First-principles data

rhombohedral Ti₄GeB₄N in #166
functional: PBEsol
cell volume per atom: 10.1 Å3/atom

Zr5Sn3S in P63/mcm
functional: r²SCAN
cell volume per atom: 21.1 Å3/atom

monoclinic La₂YTa₃O₁₂ in #15
functional: HSEsol
cell volume per atom: 12.9 Å3/atom

cubic Ca₃Sb₂ (calcium antimonide) in #198
functional: r2SCAN+rVV10
cell volume per atom: 38.2 Å3/atom

tetragonal HgZn₂Be₇Te₁₀ in #115
functional: r2SCAN+rVV10
cell volume per atom: 24.7 Å3/atom

tetragonal Sc₂TiPt₆Al₃ in #139
functional: r²SCAN
cell volume per atom: 15.8 Å3/atom

tetragonal LaTh₃Te₄ in #123
functional: r2SCAN+rVV10
cell volume per atom: 28.8 Å3/atom

orthorhombic Ba₃Al₂Si₃ in #63
functional: vdW-DF3-opt2
cell volume per atom: 27.1 Å3/atom

Cd2ZnO3 in Cmc21
functional: HSE06+D3
cell volume per atom: 14.3 Å3/atom

Ti5NbC6 in C2/m
functional: r²SCAN
cell volume per atom: 10.3 Å3/atom

AgCd2AlTe4 in I-4
functional: r²SCAN
cell volume per atom: 32.9 Å3/atom

monoclinic NaPd₃Tl₅ in #12, treated as non-magnetic
functional: r²SCAN
cell volume per atom: 24.2 Å3/atom

tetragonal Sc₄AlN₄ in #87
functional: r²SCAN
cell volume per atom: 12.0 Å3/atom

tetragonal K₃W₂O₇ in #139
functional: r2SCAN+rVV10
cell volume per atom: 13.5 Å3/atom

hexagonal LiPt₂Ag₂ in #194
functional: r²SCAN
cell volume per atom: 15.3 Å3/atom

orthorhombic LiInSb₄ in #22
functional: r2SCAN+rVV10
cell volume per atom: 31.0 Å3/atom

tetragonal Ba₄AgHgSiSb in #123
functional: r2SCAN+rVV10
cell volume per atom: 34.3 Å3/atom

trigonal TiTa₁₀Nb₃C₇ in #156
functional: r²SCAN
cell volume per atom: 13.8 Å3/atom

orthorhombic H₂O (water) in #20
functional: HSE06+D3
cell volume per atom: 8.5 Å3/atom
experimental value: volume = 8.13 Å³/atom (diffraction)

tetragonal SrPbZnWO₆ in #82
functional: PBEsol
cell volume per atom: 12.5 Å3/atom

orthorhombic NaCa₃Nb₄O₁₂ in #59
functional: r²SCAN
cell volume per atom: 12.2 Å3/atom

cubic As₄S₆ (arsenic(III) sulfide) in #227
functional: r2SCAN+rVV10
cell volume per atom: 31.9 Å3/atom
experimental value: As4S6 (P21/c): volume = 23.14 Å³/atom (diffraction)

Ge19S22 in Amm2
functional: r2SCAN+D4
cell volume per atom: 24.6 Å3/atom

hexagonal Sc₂Al₄C₃O₃ in #187
functional: r2SCAN+rVV10
cell volume per atom: 11.0 Å3/atom